At the PBEsol level, In2SeS (Pmn21) (remark: without LO-TO splitting) shows a top zone-centre optical mode of 291 cm⁻¹.

At the HSE06 level, Ca4Al6O12S (I-43m, cubic) shows a calculated widest DOS gap near the Fermi level EF of 4.919 eV and a calculated energy separation between the highest filled and lowest empty states of 4.919 eV.

At the PBEsol level, tellurium-site iodine (site 5 of 6) in a sheet of BiSb3Te6 (1 out of 12) (remark: doubtful) shows a net spin magnetic moment per cell of 0.332 Bohr magnetons and a maximum atom-resolved spin moment of 0.046 Bohr magnetons.

At the PBEsol level, the (11-20) surface plane of PtTe2 (P-3m1, trigonal) (thickness t = 10.1 Å) shows an E_vac − EF of 4.82 eV. Measurements on PtTe2 (1T, P-3m1) find a work function of 4.65 eV (single crystal, (001) face, ultraviolet photoelectron spectroscopy).

At the PET-OMat-S (machine-learned potential) level, vanadium-site titanium in rock-salt VC (Fm-3m, cubic) (1 out of 16) shows a substitution energy E_sub of -0.78 eV.

At the PBEsol level, NaMgF3 (Cmcm, orthorhombic) (remark: doubtful) shows an orientationally averaged effective hole mass (harmonic average) of 2.142 m₀.

According to PBE, hafnium-site sodium in HfZr2N3 (Pmmn, orthorhombic) (1 out of 4) has a lattice parameter a of 3.241 Å, a b-axis length of 4.580 Å, a c-axis lattice parameter of 9.714 Å, a mean distance between the dopant and its 6 nearest neighbours of 2.357 Å and a ΔV/V (per-atom volumes) of 0.304 %.

According to r2SCAN, silicon-site copper in NbSiAs (P4/nmm, tetragonal) (1 out of 8) has an electronic density of states near the Fermi level (within about 0.4 eV) of 0.310 states/eV per atom.

At the SevenNet-l3i5+D3(BJ) (machine-learned potential) level, a neutral sulfur-site vacancy (next to 3 Ti) in ZrTiS2Se2 (P3m1, trigonal) (referenced to the elemental phases, 24 atoms per supercell, biaxial ε∥ = -3% in (0001)) shows a defect formation energy of 2.93 eV.

According to r2SCAN, a neutral Ta-on-Ti antisite in TiTaSi4 (Amm2) (30-atom cell, from the pure elements) has a defect formation energy of 0.99 eV.

At the SevenNet-0 (machine-learned potential) level, a neutral oxygen-site vacancy (site 1 of 2) in GaAlO3 (R32, rhombohedral) (40-atom supercell, elemental reference states) shows a defect formation energy of 5.28 eV.

According to PBE+D3(BJ), the (11-20) surface of SnPbGe2 (P3m1) (8.9 Å film) has an E_vac − E_CBM of 4.25 eV.

At the LDA+U level, BaSrCoMnO5 (Pmmm, orthorhombic) (remark: doubtful: it includes the strain energy of another functional's geometry) shows a mixing enthalpy with respect to P4/mmm Sr2CoMnO5 and P4/mmm Ba2CoMnO5 of -30.15 meV per atom.

According to PBEsol, a neutral titanium-site vacancy in C54-TiSi2 (36-site supercell) has an avg. 1NN radial relaxation around the defect (+ outward, − inward) of -0.040 Å and a maximum change in position of a host atom of 0.127 Å.

At the PET-OMat-S (machine-learned potential) level, zinc-site aluminum (site 5 of 6) in MgZn3O4 (P3m1, trigonal) (1 out of 18) shows a substitution energy E_sub of -2.82 eV.

According to PBEsol, the (100) surface plane of RhNiAs (P4/nmm, tetragonal) (thickness t = 7.1 Å) has a surface energy σ of 1.77 J m-2.

According to PW91, B substituting for C in a sheet of C (1 in 32) (remark: doubtful: the moment doesn't fit the electron count, so bands are partly filled on this k-mesh) has a net spin magnetic moment per cell of 0.555 Bohr magnetons and a maximum atom-resolved spin moment of 0.016 Bohr magnetons.

According to PBEsol, MnSnO3 (R3c) (remark: not the ground state) has a net magnetic moment μ of 0.99 Bohr magnetons per atom.

According to r2SCAN, a neutral N vacancy (site 7 of 8) in SnGe5N8 (Pm) (28-atom cell) has a calculated widest DOS gap near the Fermi level EF of 0.438 eV and a calculated energy separation between the highest filled and lowest empty states of 0.000 eV.

At the PBEsol level, a (100)-oriented slab of Li2VO2F (slab thickness of about 9 Å, indexed in the ordered cell, V atoms nearest the surface replaced with Mn) shows an electronic density of states near the Fermi level (within about 0.2 eV) of 0.185 states/eV per atom, a spin polarization near EF of 3.51 % and a maximum atom-resolved spin moment of 2.679 Bohr magnetons.

At the PBE level, carbon-site phosphorus (next to 4 Si) in SnSi3C2Ge2 (R3m, rhombohedral) (25% P doping) shows an electronic density of states near the Fermi level (within about 0.4 eV) of 0.168 states/eV per atom.

At the MACE-MPA-0 (machine-learned potential) level, ThSi2 (I41/amd) shows an average volume per atom of 20.3 Å^3/atom. Experimentally, ThSi2 (I41/amd) has a volume of 20.35 Å³/atom (diffraction).

At the r²SCAN+rVV10 level, P substituting for N (site 2 of 4) in TaMoN2 (P3m1) (1 in 16) shows an electronic density of states near the Fermi level (within about 0.4 eV) of 0.307 states/eV per atom.

At the optB88-vdW level, Sn substituting for Bi (site 2 of 2) in Pb2Bi2Te5 (Cm) (1 in 8) shows a calculated energy separation between the highest filled and lowest empty states of 0.000 eV.

According to PBE+D3(BJ), S substituting for Br (next to 2 Hg) in CdHgBr4 (P-4m2) (under +0.75% of biaxial strain in the (001) plane, 1 in 16) has a lattice parameter a of 4.205 Å, a c-axis lattice parameter of 11.04 Å, a mean distance between the dopant and its 2 nearest neighbours of 2.446 Å and a ΔV/V (per-atom volumes) of -1.973 %.

According to PBE+D4, a (110)-oriented slab of GaN (thickness ≈ 11 Å, In substituted for the outermost Ga) has a calculated Eg (direct) of 0.233 eV.

According to LDA, a sheet of 3R-WS2 (R3m) (1 layer) has an ionisation energy of 5.95 eV. Experiment gives WS2 (R3m) an ionisation energy of 5.74 eV (film, 1 layer).

At the PBE level, the (010) surface plane of Cd3SSeTe (Imm2, orthorhombic) (thickness t = 6.6 Å) shows an average nearest-neighbor distance of 2.621 Å, a slab thickness between the outermost nuclei of 5.066 Å and a minimum interatomic distance of 2.528 Å.

At the RPBE level, indium-site lead (next to 1 P and 3 Sb) in In2PSb (R3m, rhombohedral) (1 out of 14) (remark: doubtful) shows an electronic density of states near the Fermi level (within about 0.4 eV) of 0.129 states/eV per atom.

According to PBE, a two-dimensional crystal of AlTaTe4 (remark: doubtful) has an E_vac − EF of 4.64 eV.

According to LDA, CdZn5S3Se3 (P3m1, trigonal) has a calculated widest DOS gap near the Fermi level EF of 0.598 eV and a calculated energy separation between the highest filled and lowest empty states of 0.598 eV.

According to MACE-MPA-0 (machine-learned potential), the (100) surface plane of In2GaAs2Sb (Imm2, orthorhombic) (thickness t = 6.5 Å) has a surface energy σ of 0.45 J m-2.